Formula	Symmetry	Case	Theory	Remark	Result	measured
tetragonal GaZnMn<sub>6</sub>N<sub>2</sub>	No. 123	-	DFT-r2SCAN	-	cell volume per atom 12.5 Å3/atom	-
orthorhombic HgCsTe	No. 71	-	DFT-HSE06	-	calculated direct gap E<sub>g</sub>^dir 1.00 eV; calculated SOC-corrected band gap 0.95 eV	-
orthorhombic GaCa<sub>3</sub>As<sub>3</sub>	No. 62	-	DFT-HSE06	-	calculated direct gap E<sub>g</sub>^dir 1.00 eV	-
rhombohedral SnAlPd<sub>4</sub>Mn<sub>2</sub>	No. 166	-	DFT-r2SCAN	-	maximum local moment m<sub>max</sub> 4.11 μ_B; magnetization 0.84 T; absolute value of the spin polarization at E<sub>F</sub> 2 %; energy by which FM order is favored over the best competing order 15 meV per magnetic atom	-
Zr4Cu3As8	P-4m2	(001) surface	DFT-r2SCAN	-	r²SCAN ΔE<sub>ads</sub>(O) -0.346 eV; OOH adsorption energy (r2SCAN) 2.83 eV; r²SCAN adsorption energy difference ΔE_O − ΔE_OOH -3.18 eV	-
HgTe	P3221	-	optB86b-vdW	-	cell volume per atom 31.0 Å3/atom	HgTe (F-43m): volume = 33.50 Å³/atom (diffraction)
tetragonal SnPbMg<sub>2</sub>P<sub>4</sub>	No. 82	-	DFT-r2SCAN	-	density 4.03 g/cm^3; energy relative to the most stable decomposition products 95 meV/atom; cohesive energy 3.20 eV atom⁻¹	-
orthorhombic Zn<sub>5</sub>Mo	No. 65	(151) slab	DFT-r2SCAN	-	E<sub>vac</sub> − E<sub>F</sub> 4.31 eV	-
orthorhombic Al<sub>5</sub>O<sub>3</sub>N<sub>3</sub>	No. 25	-	DFT-r2SCAN	-	net magnetic moment μ 0.00 μB per atom	-
orthorhombic GaSr<sub>2</sub>	No. 62	-	r2SCAN+rVV10	-	shear modulus G 13 GPa; E-modulus 32 GPa	-
orthorhombic Ni<sub>3</sub>Ta	-	(001) slab	RPBE	-	O adsorption energy (RPBE) -0.83 eV; RPBE-calculated adsorption energy E<sub>ads</sub> for OH -0.42 eV; E<sub>ads</sub>(O) − E<sub>ads</sub>(OH) (RPBE) -0.42 eV	-
Ba10Bi4O3	I4/mmm	-	r2SCAN+rVV10	-	density 6.50 g/cm^3; energy relative to the most stable decomposition products 21 meV/atom; cohesive energy 4.13 eV atom⁻¹; density of states at the Fermi level 0.44 per eV per atom	-
monoclinic V<sub>8</sub>Ca<sub>7</sub>KO<sub>16</sub>	No. 5	-	DFT-HSE06	-	density 4.39 g/cm^3; energy relative to the most stable decomposition products 47 meV/atom	-
1T-hafnium(IV) sulfide	No. 164	-	DFT-HSE06	-	calculated direct gap E<sub>g</sub>^dir 2.74 eV	-
monoclinic MnBi<sub>7</sub>Sb<sub>24</sub>Se<sub>48</sub>	No. 8	-	r2SCAN+rVV10	-	formation energy per atom -0.30 eV atom⁻¹	-
triclinic Cu<sub>8</sub>Li<sub>3</sub>	No. 2	(01-1) slab	DFT-r2SCAN	-	E<sub>vac</sub> − E<sub>F</sub> 3.08 eV	-
monoclinic Zn<sub>2</sub>Au<sub>4</sub>Ag<sub>5</sub>	No. 10	-	DFT-r2SCAN	-	density 12.85 g/cm^3; energy relative to the most stable decomposition products 30 meV/atom; cohesive energy 2.91 eV atom⁻¹; density of states at the Fermi level 0.26 per eV per atom	-
orthorhombic AlRh<sub>6</sub>Mn<sub>5</sub>	No. 65	-	DFT-r2SCAN	-	density 9.18 g/cm^3; energy relative to the most stable decomposition products -2 meV/atom; cohesive energy 4.93 eV atom⁻¹; density of states at the Fermi level 0.49 per eV per atom	-
palmierite-type barium orthovanadate	-	-	r2SCAN+U	-	net magnetic moment μ 0.00 μB per atom	-
orthorhombic In<sub>2</sub>Ag<sub>3</sub>Ba<sub>2</sub>	No. 63	neutral Vac<sub>Ba</sub> defect, Ba-rich growth conditions	DFT-r2SCAN	-	formation enthalpy 2.14 eV	-
monoclinic Zn<sub>2</sub>Eu<sub>2</sub>As<sub>3</sub>	No. 12	(100) slab	r2SCAN+rVV10	-	γ<sub>surf</sub> 0.74 J/m²	-
rhombohedral PdZnF<sub>6</sub>	No. 148	-	DFT-HSE06	-	calculated direct gap E<sub>g</sub>^dir 3.87 eV	-
rhombohedral Ga<sub>4</sub>HgSb<sub>4</sub>Te	No. 160	H<sub>i</sub> defect	a hydrogen-like model (on r2SCAN's band mass)	a hydrogen-like estimate	donor ionisation energy E<sub>C</sub> − E<sub>D</sub> calculated with HSE06 0.00 eV; HSE06 depth of the defect's deepest level from the nearer band edge 0.00 eV	-
cubic SnBi<sub>12</sub>O<sub>20</sub>	No. 197	-	DFT-r2SCAN	-	cell volume per atom 16.4 Å3/atom	-